| Formula | Symmetry | System | experiment | Method | Modulus of elasticity in shear [GPa] | E [GPa] |
|---|---|---|---|---|---|---|
| hexagonal CuIr | #187 | - | - | DFT-r2SCAN | 95 | 254 |
| monoclinic TaZrYO₆ | #15 | - | - | DFT-r2SCAN | 56 | 148 |
| CaSiF6 | R-3 | - | - | DFT-r2SCAN | 20 | 38 |
| orthorhombic LaBO₃ | - | - | - | DFT-r2SCAN | 52 | 135 |
| SrRuSi | P4/nmm | - | - | DFT-r2SCAN | 29 | 68 |
| A-site-ordered perovskite Cr₄Mn₃LaO₁₂ | - | - | - | r²SCAN+U | 114 | 290 |
| TlAl3TeO8 | R-3m | - | - | r²SCAN+rVV10 | 32.3 | 82.9 |
| tetragonal Ir₄LaB₄ | #86 | nonmagnetic calculation | - | DFT-PBE | 86 | 229 |
| tetragonal ordered LiMg₀.₄Cd₀.₆P | #119 | - | - | DFT-r2SCAN | 42 | 102 |
| tetragonal Fe₂GdSi₂ | #139 | - | - | DFT-r2SCAN | 75 | 187 |
| tetragonal PtNi₉Zr₂ | #115 | - | - | DFT-r2SCAN | 100 | 259 |
| monoclinic NaGeSbO₅ | #15 | - | - | DFT-r2SCAN | 53 | 137 |
| tetragonal Zn₄ThBaSi₄ | #123 | - | - | r²SCAN+rVV10 | 41 | 103 |
| hexagonal AuEuGe | #187 | - | - | DFT-r2SCAN | 34 | 86 |
| hexagonal Mg₃BN₃ | - | - | - | DFT-r2SCAN | 41 | 110 |
| hexagonal SnHgSr | #186 | - | - | DFT-r2SCAN | 23 | 57 |
| hexagonal ZrTlTe₂ | #194 | - | - | DFT-r2SCAN | 17 | 44 |
| tetragonal Sc₂Ba₂O₅ | #98 | - | - | DFT-r2SCAN | 53.2 | 138 |
| LiMgGaF6 | P-31c | - | - | DFT-r2SCAN | 60 | 149 |
| Cr2AlC MAX phase | P63/mmc | - | shear modulus = 105 GPa (polycrystal, ultrasonic speeds of sound), Young's modulus = 282 GPa (polycrystal, 298 K, dense hot-pressed sample) | DFT-r2SCAN | 134 | 317 |
| NaB2F7 | Pnn2 | - | - | DFT-PBE | 3 | 8 |
| rhombohedral Au₄Ho₃ | #148 | - | - | DFT-PBE | 28.8 | 78 |
| hexagonal Ag₅Eu | #191 | - | - | DFT-r2SCAN | 25 | 69 |
| orthorhombic Li₃BO₃ | #62 | - | - | r²SCAN+rVV10 | 25 | 66 |